First-principles data

Calculations on cubic KTaO₃ (space group No. 221) with HSE06 yield a computed smallest direct band-gap energy Eg,dir of 4.23 eV and a computed electronic band gap Eg with SOC included of 3.44 eV. Measurements on KTaO3 (Pm-3m) find a smallest direct gap of 4.35 eV (single crystal, spectroscopic ellipsometry) and a band gap of 3.6 eV (perovskite).

With r2SCAN, we obtain for trigonal Ba₆CaNi₂W₃O₁₈ (space group No. 164) a formation energy per atom of -2.76 eV/atom.

With PBEsol, we obtain for a (100) slab of monoclinic LaCoAl (space group No. 12) (without spin polarization) a specific surface energy of 1.00 J m-2.

Calculations on orthorhombic Tl₂Cu₇Mg₁₆Al₇Se₃₂ (space group No. 38) with r²SCANh yield a volume of 24.6 Å³ per atom.

With r2SCAN, we obtain for Sc4CO3 (space group Pm-3m) a ρ_calc of 4.37 g cm⁻³, an energy above the lowest-energy combination of other phases of 28 meV atom⁻¹, an E_coh per atom of 6.72 eV/atom and a density of states at the Fermi energy of 0.29 per eV per atom.

Calculations on Sc4GeSe2 (space group Cmcm) with r2SCAN (remark: the magnetic order is undecided) yield a net magnetic moment μ of 0.08 μB per atom.

Calculations on a (010) slab of orthorhombic NbSi₂ (space group No. 63) (slab: large) with learned potential, on a structure that it relaxed and DFT didn't yield a hydrogen adsorption energy predicted by a machine-learning interatomic potential on a structure optimised by the potential rather than by DFT of -0.39 eV.

With r2SCAN, we obtain for cubic CoRh₂Zn (space group No. 225) an incompressibility of 211 GPa.

With r2SCAN, we obtain for a neutral Ga vacancy in InGaN2 (space group I-42d) (Ga-rich) an energy of formation of 7.18 eV.

Calculations on trigonal CaTe₂O₇ (space group No. 152) with r2SCAN yield a ρ_calc of 5.12 g cm⁻³, an energy above the lowest-energy combination of other phases of 63 meV atom⁻¹ and an E_coh per atom of 4.14 eV/atom.

With r2SCAN, we obtain for tetragonal KNdW₂O₈ (space group No. 82) a formation energy per atom of -2.73 eV/atom.

Calculations on monoclinic Zn₇Ge(SH)₁₆ (space group No. 5) with HSE06 yield a computed Eg of 3.57 eV.

Calculations on trigonal Nb₇In₂C₆ (space group No. 164) with r2SCAN yield a computed Eg of 0.00 eV.

Calculations on Mo2O5F2 (space group P1) with r²SCAN+U+rVV10 yield a ρ_calc of 4.09 g cm⁻³ and an energy above the lowest-energy combination of other phases of 53 meV atom⁻¹.

With r2SCAN, we obtain for PbPtTe (space group P213) an incompressibility of 91 GPa.

Calculations on Zn3Si5N8 (space group P1) with r2SCAN yield a G-modulus of 84 GPa and a Young's modulus of 217 GPa.

Calculations on tetragonal Ra₄TiO₆ (space group No. 139) with r2SCAN yield a volume of 18.9 Å³ per atom.

Calculations on the (001) surface of NbTcO4 (space group Pbcn) with r2SCAN yield a specific surface energy of 1.43 J m-2.

With RPBE, we obtain for a (111) slab of orthorhombic La₂SnBi (space group No. 63) a RPBE molecular adsorption energy of N₂ of -0.48 eV.

With r²SCAN+U, we obtain for triclinic Ni₁₁Fe₂O₁₄ (space group No. 2) an incompressibility of 194 GPa.

With r2SCAN, we obtain for Ba2RuGe3 (space group P-62m) a ρ_calc of 6.34 g cm⁻³, an E_coh per atom of 4.20 eV/atom and a density of states at the Fermi energy of 0.567 per eV per atom.

With r²SCAN+rVV10, we obtain for chalcopyrite AgInSe₂ (space group No. 122) a net magnetic moment μ of 0.00 μB per atom.

Calculations on trigonal SrIr₂O₆ (space group No. 162) with r2SCAN (remark: the magnetic order is undecided) yield a largest atomic magnetic moment of 0.72 Bohr magnetons and a magnetisation μ0M of 0.00 T.

With r2SCAN, we obtain for a (061) slab of orthorhombic Fe₂SiB₂ (space group No. 65) an E_vac − EF of 4.87 eV.